Calculated properties

Crystal  Space group  Case  Theory  Result  experiment
monoclinic MgNb2O4  Pm  -  r²SCAN  calculated direct gap Eg^dir 1.78 eV  -
low-temperature phase MnBi  P63/mmc  -  r²SCAN  volume 24 Å³/atom  volume = 24.50 Å³/atom (diffraction)
Sr6PbGeO2  Pmc21  -  r²SCAN  volume 27 Å³/atom  -
monoclinic AcTaO4  P2/c  -  HSE06  calculated energy gap 5.6 eV  -
LaIr2Si2  I4/mmm  -  r²SCAN+rVV10  net magnetization 0.0 μB per atom  -
triclinic Ag16PbMg7Ge8Se32  P1  (10-1)-oriented surface  r²SCAN  surface energy 0.4 J/m²  -
orthorhombic BiSbSeS2  Pnma  -  HSE06  calculated direct gap Eg^dir 1.57 eV; calculated energy gap including spin-orbit interaction 1.09 eV  -
cubic Ag3TaS4  P-43n  -  r²SCAN  density 5.88 g cm⁻³; E_compound − E_competing phases 85 meV atom⁻¹; cohesive energy of the solid 4.04 eV atom⁻¹  -